Calculations on cation-ordered rock-salt lithium orthoniobate with HSE06 yield an atomic volume of 9.2 Å^3/atom. When Li3NbO4 (I-43m) is measured, the volume is 9.30 Å³/atom (295 K, diffraction).
Calculations on S3 Sb8 (P21/m, no. 11) with HSE06 yield a theoretical energy band gap of 0.00 eV.